rev-vdW-DF2 run on Mo2S3Se (Pmc21) finished: volume = 18.9 A^3/atom
rev-vdW-DF2 run on TiMo2ReTe8 (P-6m2) finished: a = 3.606 angstrom, c lattice constant = 27.56 angstrom, calculated density = 7.740 g/cm^3, mean NN distance = 2.736 angstrom
LAK run on HfZrN2 (P4/mmm), uniaxial ε_[100] = +2%, ε_⊥ = 0 finished: calculated band gap = 0.00 eV
PBE run on LiBaBi (P-62m) finished: calculated minimum vertical band gap = 0.479 eV
r2SCAN run on GdFePt (Imma) finished: net magnetization = 3.21 μB per atom
PBEsol run on corundum-type Mg4Ta2O9 (P-3c1), -2.4% biaxial strain in the (11-20) plane finished: electron effective mass = 0.96 m_0
optB88-vdW run on SiGe (Cm) finished: hole effective mass (harmonic mean over directions) = 0.128 m_0
WC run on fcc elemental potassium finished: N(E) within ~0.2 eV of E_F = 0.754 states/eV per atom, avg. Fermi velocity v_F = 8.128 10⁵ m/s
rVV10 run on hexagonal boron nitride, +2.4% (0001) biaxial strain finished: E(ε) − E(0) = 32.17 meV atom⁻¹, mean in-plane stress σ_∥ (positive = tensile) = 22.29 GPa
PBEsol run on PbGe5 (P21), +1% (001) biaxial strain finished: a = 6.108 angstrom, b lattice parameter = 6.135 angstrom, c lattice constant = 7.322 angstrom, calculated density = 6.904 g/cm^3, mean NN distance = 2.543 angstrom, shortest Pb–neighbor distance in the first coordination shell = 2.787 angstrom
PET-MAD-S 1.6 (machine-learned potential) run on wurtzite mercury(II) selenide finished: volume = 29.8 A^3/atom [experimental value: HgSe (F-43m): volume = 27.98 Å³/atom (diffraction)]
PBEsol run on tantalum(IV) carbide (R3m) finished: calculated density = 11.51 g/cm^3, mean NN distance = 1.921 angstrom, a = 3.332 angstrom, c lattice constant = 34.76 angstrom, first-shell ⟨d⟩ at the Ta site = 2.083 angstrom [experimental value: TaC (cubic, Fm-3m): density = 14.5 g/cm³ (293 K)]
PET-OMat-S (machine-learned potential) run on MgCdCo2O4 (R3m) finished: isotropic shear modulus μ (Hill approximation) = 31.97 GPa, isotropic Young's modulus in the Voigt–Reuss–Hill (VRH) scheme = 87.48 GPa, C11 = 161.3 GPa, C12 = 88.66 GPa, C13 = 74.12 GPa, C33 = 202.4 GPa
TPSS run on WNbS2Se2 (P3m1) (remark: doubtful: it includes the strain energy of another functional's geometry) finished: heat of formation = -0.79 eV/atom
PBE run on LaNbO4 (P-4m2) (remark: doubtful) finished: electron effective mass = 0.65 m_0
rigid-ion Morse (force field) run on Ba2ZrTiO6 (P4mm), -1% uniaxial strain along [100] (remark: without LO-TO splitting) finished: highest-frequency Γ mode without LO–TO splitting = 842 cm⁻¹